crystal & symmetry & case & method & remark & result & experiment \\
\hline
Zn$_{2}$GaAl$_{3}$O$_{8}$ & R-3m, no. 166 & V$_{\mathrm{Zn}}^{0}$, 28-atom cell & PBEsol & - & mean radial displacement of the defect's first coordination shell (positive outward) 0.086 Å; maximum displacement of a host atom from its unrelaxed position 0.109 Å & - \\
Mg3ZnTe4 & P-43m & Al substituting for Mg, 1 in 12 & PBE & - & calculated maximum gap around the Fermi energy 1.647 eV; calculated energy gap between occupied and unoccupied states 0.000 eV & - \\
PdNiGe$_{2}$ & Pmn2$_{1}$, no. 31 & (010) facet, 16.7 Å film & optB86b-vdW & - & electronic DOS in a window of about ±0.2 eV centered on the Fermi energy 0.416 states/eV per atom & - \\
B2 PdCu & Pm-3m, no. 221 & (110) facet, 10.5 Å film & PBEsol & - & average nearest-neighbor distance ⟨d$_{NN}$⟩ 2.549 Å; height difference between the highest and lowest nuclei in the film 8.339 Å; minimum nearest-neighbour distance 2.538 Å & - \\
KYF$_{4}$ (potassium yttrium tetrafluoride) & R-3m, no. 166 & - & PBEsol & without LO-TO splitting & maximum zone-center phonon frequency (no LO-TO splitting) 448 1/cm & - \\
rhombohedral ZnIn2S4 & R3m & - & HSE06 & - & calculated maximum gap around the Fermi energy 1.193 eV; calculated energy gap between occupied and unoccupied states 1.193 eV & band gap 2.86 eV (single crystal, optical absorption at room temperature) \\
MnFeTi$_{2}$O$_{6}$ & R3, no. 146 & V$_{\mathrm{Ti}}^{0}$ (site 2 of 2), 40-atom cell & PBEsol & not the ground state & mean radial displacement of the defect's first coordination shell (positive outward) 0.226 Å; maximum displacement of a host atom from its unrelaxed position 0.295 Å & - \\
eta-AuSn$_{4}$ & Ccce, no. 68 & (010) facet, 11.8 Å film & vdW-DF & - & calculated energy gap 0.00 eV & - \\
Na$_{4}$MoWO$_{8}$ & F-43m, no. 216 & - & optB88-vdW & - & average volume per atom 13.7 Å³ per atom & - \\
MnSeO3 & Pnma & (100) surface, 6.0 Å film & PBEsol & not the ground state & net magnetization 1.00 μB/atom & - \\
GaAlNAs & P3m1 & (11-20) surface, 3.6 Å film & PBEsol+D3 & - & calculated direct gap E$_{g}$,dir 2.259 eV & - \\
Ga$_{2}$Al$_{2}$P$_{3}$Cl$_{3}$ & C2, no. 5 & (100) facet, 20.5 Å film & PBEsol & - & average nearest-neighbor distance ⟨d$_{NN}$⟩ 2.350 Å; height difference between the highest and lowest nuclei in the film 19.18 Å; minimum nearest-neighbour distance 2.275 Å & - \\
MnW3 & Fm-3m & - & SevenNet-0 (machine-learned potential) & - & Hill-averaged shear modulus G$_{H}$ 39.06 GPa; Young's modulus (Voigt–Reuss–Hill average) 112.0 GPa; ω$_{max}$(Γ) of the simulation cell 130.1 1/cm; mixing energy relative to W and Mn in the Im-3m structure -0.468 meV per atom; ν$_{H}$ 0.433; longitudinal acoustic velocity (polycrystalline average) 4.501 km/s & - \\
HfZr3O8 & Amm2 & neutral O vacancy (site 3 of 6), 24-atom cell, from the pure elements & PBEsol & - & defect formation enthalpy ΔH$_{f}$ 6.10 eV & - \\
CdHgBeTe3 & P3m1 & (11-20) surface, 8.9 Å film & LDA & - & EA 4.30 eV & - \\
Cu3HgC & R-3m & Au substituting for Hg, 1 in 7 & PBE & - & cell length a 5.667 Å; c-axis lattice parameter 6.890 Å; average distance from the impurity site to the 12 nearest atoms 2.791 Å; change in cell volume per atom -0.827 % & - \\